Simulation summary

GdRh (Pm-3m); rVV10; formation enthalpy -0.81 eV per atom; vs experiment: formation enthalpy -140 kJ/mol (give or take 0.022, by direct synthesis calorimetry)
monoclinic LaVI₅O₁₆ (P2₁/c); HSE06+D3; formation enthalpy -0.96 eV per atom
Ba3NiTa2O9 (P-3m1); HSE06, corrected for spin-orbit coupling; formation enthalpy -2.93 eV per atom
alpha-Ta2C (P-3m1); BEEF-vdW, with its ensemble's spread; formation enthalpy -0.60 eV per atom; vs experiment: formation enthalpy -197.5 kJ/mol (298 K)
roquesite (CuInS₂); optB86b-vdW; formation enthalpy -0.52 eV per atom; vs experiment: formation enthalpy -221.7 kJ/mol
alpha-MnSO₄; PBE+D3 (remark: D3 may have made this false); formation enthalpy -1.48 eV per atom; vs experiment: formation enthalpy -1065.2 kJ/mol (orthorhombic)
double perovskite Sr₂CaWO₆ (P2₁/c); BLYP; formation enthalpy -2.97 eV per atom
D022 TiAl₃ (I4/mmm); r2SCAN+rVV10; formation enthalpy -0.43 eV per atom; vs experiment: formation enthalpy -148 kJ/mol (at 298 K, by direct reaction calorimetry)
C54-TiSi₂; OFR2; formation enthalpy -0.52 eV per atom; vs experiment: formation enthalpy -42.9 kcal/mol (orthorhombic)
marcasite-type RuSb2 (Pnnm); SCAN; formation enthalpy -0.30 eV per atom; vs experiment: formation enthalpy -50.39 kJ/mol (powder, high-temperature direct synthesis calorimetry)
Cd2SnO4 (Pbam); B3LYP; formation enthalpy -1.38 eV per atom
monoclinic Ba₂V₂Te₂O₁₁ (P2₁/m); r²SCAN; formation enthalpy -2.36 eV per atom